With MACE-MPA-0 (machine-learned potential), we obtain for Ba2Au2Sn in Immm, #71 an energy of formation of -0.71 eV/atom.

With r²SCAN+rVV10, we obtain for Ag2CdPbSe2Te2 in Fmm2 a volume of 31.1 Å³/atom.

Calculations on L12 TiCo3 with GGA-PBEsol yield a volume of 11.1 Å³/atom. In experiments on it, the volume is 11.38 Å³/atom (diffraction).

With r²SCAN, we obtain for In4GaP3As2 in Imm2 a lowest optical phonon at the zone centre (negative if imaginary) of 47.23 cm⁻¹, a mean lattice thermal conductivity at 300 K of 20.44 W/(m K) and a mean lattice thermal conductivity at 300 K with a single isotope of each element of 20.54 W/(m K).